DFT results

VIrCoAl intermetallic in F-43m, (110)-oriented surface, 8.3 Å thin film by DFT-r2SCAN (remark: doubtful) => density of states within about 0.2 eV of the Fermi energy 0.498 states/eV per atom, electron spin polarization in an energy window around EF 12.98 %, maximum local spin moment 1.398 μB
CaGe2O5 in Pbam, Mn substituting for Ca, 1 in 4 by EV93 => calculated width of the largest electronic gap close to EF 2.068 eV, calculated energy gap between occupied and unoccupied states 2.068 eV
Pt₅Al intermetallic in P-62m, neutral Vac_Pt (next to 2 Al and 10 Pt), 36-atom supercell by r²SCAN+SOC => density of states within about 0.4 eV of the Fermi energy 0.845 states/eV per atom
ordered Ta₀.₃₇₅Nb₀.₆₂₅N in P-6m2, C_N (site 1 of 4), 4.17% C doping by DFT-r2SCAN => density of states within about 0.4 eV of the Fermi energy 0.210 states/eV per atom
arsenopyrite-type AsFeSe by DFT-r2SCAN => length of lattice vector a 5.896 Å, lattice constant b 5.838 Å, length of lattice vector c 5.936 Å, density 7.401 g/cc, mean nearest-neighbor separation 2.333 Å, interaxial angle β in the conventional cell 112.9 degrees [experimental value: a = 5.959, b = 5.875, c = 5.998 Å (synchrotron powder X-ray diffraction, on the paper's own axes), density 7.24 g/cm³ (arsenopyrite type, 298 K, X-ray density)]
C₂OSZr₈ in C2/m by SevenNet-l3i5 (machine-learned potential) => volume per atom 17.8 Å³/atom
neodymium phosphide in Fm-3m, Sc_Nd, sublattice concentration 1/16 by DFT-PBEsol => length of lattice vector a 5.735 Å, mean dopant–neighbour distance over the 6 closest atoms 2.781 Å, ΔV/V (per-atom volumes) -2.071 %
H₄Li₄OS₃ in Pm by DFT-PBEsol (remark: doubtful: the cell and its end members may not have kept one structure) => energy of mixing ΔE_mix (reference states: LiOH and LiSH, both in space group Ama2) 18.91 meV/atom
dysprosium rhodium silicide DyRh₂Si₂ in I4/mmm by DFT-r2SCAN => volume per atom 16.3 Å³/atom
nickel aluminum sulfide NiAlS₂ in I-42d, (110)-oriented surface, 3.7 Å thin film by DFT-PBEsol => maximum local spin moment 0.795 μB
Sc₈SeSi₃Te₄ in R-3m, Bi_Sc (next to 3 Si and 3 Te), sublattice concentration 1/16 by vdW-DF3-opt1 (remark: doubtful: it includes the strain energy of another functional's geometry) => substitution energy E_sub 2.72 eV
Ni10Al2Se3S in Amm2 by rev-vdW-DF2 => density of states within about 0.4 eV of the Fermi energy 0.574 states/eV per atom, energy of mixing ΔE_mix (reference states: Ni₅AlSe₂ and Ni₅AlS₂, both in space group I4/mmm) -0.640 meV/atom